DFT results

compound, symmetry, system, theory, result, observed
ordered ZnS0.6Te0.4, "R3m, rhombohedral", -, r2SCAN+D3(BJ)-ATM, calculated Eg (direct) 0.697 eV, -
BeHgZn2S4, R3m, -, r2SCAN, calculated Eg (direct) 1.363 eV, -
Cd2 Hg1 Mg1 S4, "I-42m, tetragonal", "biaxially strained by +1% in the (001) plane, cell otherwise fixed", B3LYP+SOC, calculated Eg (direct) 2.357 eV, -
Ba2 O6 Pb1 Zr1, "Fm-3m, cubic", uniaxial strain ∥ [111]: +1%, MS0, calculated Eg (direct) 2.520 eV, -
H3 I1 Si1, "Pmn21, orthorhombic", cell parameters taken from SiH3Br, r2SCAN, calculated Eg (direct) 4.097 eV, -
Au2 Si1 Te4 Zn1, "I-4, tetragonal", -, HSE06, calculated Eg (direct) 0.634 eV, -
Al1 Sb1, -, -, HSE06, calculated Eg (direct) 2.216 eV, smallest direct gap 2.3 eV
Al1 Ga2 N5 Tl2, "R3m, rhombohedral", -, HSE06, calculated Eg (direct) 0.363 eV; directionally averaged hole effective mass (harmonic mean) 0.235 m_e, -
Cu2 Se4 Zn1 Zr1, "I-4, tetragonal", -, HSE06, calculated Eg (direct) 2.214 eV; directionally averaged hole effective mass (harmonic mean) 0.709 m_e, -
Ga2 Ge1 Mg1 N4, "Pm, monoclinic", -, mBEEF, calculated Eg (direct) 2.018 eV, -
Al1 Cu1 Sn1 Te4, "I-4, tetragonal", -, HSE06, calculated Eg (direct) 1.298 eV, -
As1 Ga1 In1 P1, "P3m1, trigonal", -, HSE06, calculated Eg (direct) 1.095 eV, -
Ca4 F4 Se1 Te1, "Cmmm, orthorhombic", -, HSE06, calculated Eg (direct) 3.282 eV, -
Br2 Ge1 Y2, "R-3m, rhombohedral", -, HSE06+D3(BJ), calculated Eg (direct) 1.029 eV; directionally averaged hole effective mass (harmonic mean) 0.491 m_e, -
O3 Sc1 Y1, "R-3, rhombohedral", -, HSE06, calculated Eg (direct) 6.315 eV, -
Mg4 N6 Nb1 Ta1, "Cm, monoclinic", +2.4% isotropic strain within the (100) plane, HSE06, calculated Eg (direct) 3.997 eV, -
O4 Ru1, "I-42m, tetragonal", -, MN12-SX, calculated Eg (direct) 4.244 eV, -
MgMoN2, P63/mmc, -, HSE06, calculated Eg (direct) 2.392 eV, -
Hg1 Na2 Se2, "I4/mmm, tetragonal", -0.8% isotropic strain within the (001) plane, HSE06, calculated Eg (direct) 2.307 eV, -
Be1 Ga2 N4 Si1, "I-42m, tetragonal", cell parameters taken from BeAl2SiN4, HSE06, calculated Eg (direct) 5.124 eV, -
zinc-blende AlAs, F-43m, "+1% biaxial strain in the (111) plane, other dimensions held", r2SCAN, calculated Eg (direct) 2.408 eV, "unstrained AlAs (zincblende, F-43m): smallest direct gap 3.03 eV (300 K, excitonic gap, high impurity content, photoluminescence)"
ScCd3AlO6, R3m, at 8 GPa, r2SCAN, calculated Eg (direct) 1.109 eV, -
F6 Fr2 Ga1 Na1, "Fm-3m, cubic", cell parameters taken from Fr2NaInF6, RS-DDH+SOC, calculated Eg (direct) 9.402 eV, -
hexagonal ZnSe, -, -, PBEsol, calculated Eg (direct) 1.286 eV, "band gap 2.87 eV (single crystal, 15 K, optical transmission)"
Ba1 O4 Pb3, "I4mm, tetragonal", -, DD-RSH-CAM, calculated Eg (direct) 3.906 eV, -
PbSb2O6-type CaSb2O6, -, -3% isotropic strain within the (0001) plane, HSE06@PBE, calculated Eg (direct) 5.430 eV, -
ilmenite ZnSnO3, -, -, TASK, calculated Eg (direct) 3.186 eV, "optical gap 3.7 eV (at an unstated temperature, by optical absorption)"
Br4 F4 Pb3 Sn1, "Cm, monoclinic", -, HSE06, calculated Eg (direct) 3.327 eV, -
Zn2CdO3, Immm, -, MS2, calculated Eg (direct) 0.819 eV, -
K2 Na2 O1 Se1, "P4mm, tetragonal", +1.6% isotropic strain within the (100) plane, PBEsol, calculated Eg (direct) 1.643 eV, -
Ba1 N2 Ti1, "P4/nmm, tetragonal", -, r2SCAN, calculated Eg (direct) 1.207 eV, -
Li1 N1 Sn1, "P63mc, hexagonal", -, vdW-DF3-opt1, calculated Eg (direct) 1.832 eV, -